Calculations on CsAuI₄O₁₂ (P1) with GGA-PBEsol yield a cell volume per atom of 17.3 A^3/atom. Experimentally, CsAuI4O12 (C2) has a volume of 17.16 Å³/atom (293 K, diffraction).

Calculations on GaInLi₂O₄ (Pc) with r2SCAN+rVV10 yield a cell volume per atom of 11.6 A^3/atom.

Calculations on RuNiLiGe (Pnma) with r²SCAN yield a cell volume per atom of 11.9 A^3/atom.

With r2SCAN+rVV10, we obtain for AuNbO2Br4 (P42/mmc) a cell volume per atom of 34.2 A^3/atom.

With HSE, we obtain for ZnLi₄P₂ (R3m) a cell volume per atom of 14.1 A^3/atom.

Calculations on AlNaO₂ (I-42d) with r²SCAN yield a cell volume per atom of 12.2 A^3/atom.

Calculations on Bi2MgI2 (R-3m) with r2SCAN+rVV10 yield a cell volume per atom of 37.1 A^3/atom.

With r2SCAN+rVV10, we obtain for LiIn3Bi (I4mm) a cell volume per atom of 24.8 A^3/atom.